Calculated properties

ordered GeSe0.5Te0.5 (Cm), Cm order with 39% unlike pairs; r2SCAN meta-GGA; formation energy per atom: -0.1 eV/atom
half-Heusler HfNiSn (F-43m), -1.5% uniaxial strain along [111]; GW (G₀W₀@PBEsol); calculated band gap Eg: 0.8 eV [observed: HfNiSn (F-43m): band gap 0.49 eV (roughly, above 200 K, from the activation of conduction, on a single crystal)]
Pb5CdTe6 (C2/m); GFN1-xTB (tight binding); Voigt–Reuss–Hill shear modulus: 31.81 GPa; E_VRH: 83.38 GPa
normal spinel CoGa2O4, +2% uniaxial strain along [110]; DFT (PBE); maximum site-projected spin moment: 2.541 μB; strain energy: 2.508 meV/atom; applied uniaxial stress (σ > 0 for tension): 3.860 GPa
Cd2SSe (P-6m2); SevenNet-0 (machine-learned potential); cell volume per atom: 23 Å³ per atom
Nb2C (P-3m1), -1% biaxial strain in the (0001) plane; DFT (PBEsol); calculated band gap Eg: 0.0 eV [observed: unstrained NbC0.5 (alloy, orthorhombic): band gap 0 eV (a metal, no gap)]
In (Im-3m); BLYP; elastic stiffness c44: 3.79 GPa; polycrystalline Poisson's ratio ν (Hill average): 0.449; aggregate compressional wave velocity VP: 2.087 km s⁻¹; isotropic aggregate VS: 0.632 km s⁻¹; Debye temperature derived from elastic moduli: 67.61 K [observed: In (I4/mmm): Poisson's ratio 0.441 (polycrystal, 298 K), longitudinal speed of sound 2.5 km/s, transverse speed of sound 0.74 km/s (293 K); In (phase not stated): Debye temperature 108 K (mostly from low-temperature calorimetry)]
Hf2W2C3 (R-3m), +1.5% uniaxial strain along [0001]; DFT (PBE); DOS near EF (about ±0.2 eV): 0.484 states/eV per atom; strain energy: 2.757 meV/atom; applied uniaxial stress (σ > 0 for tension): 4.555 GPa